Calculated properties

Formula; Space group; System; Functional; Remark; Result; experiment
trigonal ordered Hg0.75Cd0.25S; P3121, no. 152; -; DFT (r2SCAN); -; heat of formation -0.33 eV/atom; -
C49 HfSi2; Cmcm; -; DFT (PBE); -; volume 16.4 Å³ per atom; volume 16.23 Å³/atom (diffraction)
ZnAl2Te4; P-4m2; -; r2SCAN+rVV10; -; calculated band gap E_g 0.98 eV; -
triclinic BeMnAl2O6; P-1, no. 2; -; DFT (r2SCAN); -; calculated band gap E_g 2.18 eV; -
RuB; P-6m2; -; DFT (r2SCAN); -; volume 10.1 Å³ per atom; -
Ba2B5O9Cl; Cc; -; DFT (r2SCAN); -; volume 13.2 Å³ per atom; Ba2B5O9Cl (Pnn2): volume 13.24 Å³/atom (293 K, diffraction)
orthorhombic K2SiAs2; Ibam, no. 72; -; HSEsol; -; heat of formation -0.53 eV/atom; -
hexagonal MgV2B6; P6/mmm, no. 191; -; DFT (PBE); -; magnetization M 0.00 μB per atom; -
trigonal Mn2TeO6; P312, no. 149; -; DFT (r2SCAN); -; volume 11.1 Å³ per atom; -
monoclinic Cs3NiSiO5; Cc, no. 9; -; r2SCAN+U; -; heat of formation -1.99 eV/atom; -
monoclinic Li4Mn3CrO8; C2/m, no. 12; -; r2SCAN+U; -; "ρ 4.27 g cm⁻³; formation energy with respect to competing phases 24 meV atom⁻¹"; -
cubic Cs2KTlCl6; Fm-3m, no. 225; -; r2SCAN+rVV10; -; heat of formation -1.84 eV/atom; -
orthorhombic Ti6MoIr; Pmmn, no. 59; -; DFT (r2SCAN); -; volume 16.2 Å³ per atom; -
MgCu4Sn-type YMgNi4; -; -; DFT (r2SCAN); -; "ρ 6.90 g cm⁻³; formation energy with respect to competing phases -41 meV atom⁻¹; cohesion energy 4.41 eV/atom; DOS at the Fermi level 0.60 per eV per atom"; -
triclinic LaFeI5Br; P1, no. 1; -; r2SCAN+U+rVV10; -; "maximum local magnetic moment 3.90 μ_B; saturation magnetic polarisation J_s 0.00 T; energy of the lowest non-ferromagnetic order relative to the ferromagnetic state -6 meV per magnetic atom"; -
trigonal CsFeMo2O8; P-3m1, no. 164; -; r2SCAN+U; -; calculated E_g (direct) 2.93 eV; -
Sc3Te; Pm-3n; -; DFT (PBE); -; "ρ 4.70 g cm⁻³; cohesion energy 4.12 eV/atom; DOS at the Fermi level 1.11 per eV per atom"; -
monoclinic LiMgSbO4; C2/m, no. 12; compare: mixture; DFT (PBEsol); -; "volume calculated with the PBEsol functional 10.49 Å³ per atom; E_f (PBEsol) -2.002 eV/atom"; -
Ca5MgB2N6; Cmmm; -; DFT (r2SCAN); -; volume 14.0 Å³ per atom; -
monoclinic Li3FeAl2O6; C2/m, no. 12; -; r2SCAN+U; -; "ρ 3.73 g cm⁻³; formation energy with respect to competing phases 22 meV atom⁻¹"; -
tetragonal K2CuMnF6; I4/mmm, no. 139; -; hybrid DFT (HSE06); -; calculated E_g (direct) 1.30 eV; -
tetragonal RbCuC2; P42/mmc, no. 131; -; DFT (r2SCAN); -; volume 24.9 Å³ per atom; volume 25.13 Å³/atom (diffraction)
half-Heusler lithium zinc phosphide; -; -; DD-RSH-CAM with spin-orbit coupling; -; calculated band gap E_g 1.95 eV; band gap 2.04 eV (direct)
AgSbI2F6; P2/m; -; DFT (r2SCAN); -; volume 22.9 Å³ per atom; -
trigonal Hf2BF2; P-3m1, no. 164; -; r2SCAN+rVV10; -; magnetization M 0.00 μB per atom; -
tetragonal Rb2WBr6Cl; I41/amd, no. 141; -; DFT (r2SCAN); -; heat of formation -1.17 eV/atom; -
monoclinic CuCoO(AsO4); C2/c, no. 15; -; DFT (r2SCAN); -; heat of formation -1.11 eV/atom; -
Cs2HgF4; I4/mmm; -; r2SCAN+rVV10; -; volume 21.8 Å³ per atom; -
rhombohedral RhTe6Cl3; R-3c, no. 167; -; HISS; -; "calculated electronic band gap at the HISS level 1.92 eV; calculated difference between the lowest direct and fundamental band gaps (E_dir − E_g) in HISS 0.11 eV"; -
La4Cu3MoO12; R3m; -; DFT (r2SCAN); the magnetic order is undecided; magnetization M 0.05 μB per atom; -
CsGdS2; P63/mmc; -; DFT (PBE); -; magnetization M 0.00 μB per atom; -
Li7Co4O11; P1; -; r2SCAN+U; -; volume 7.9 Å³ per atom; -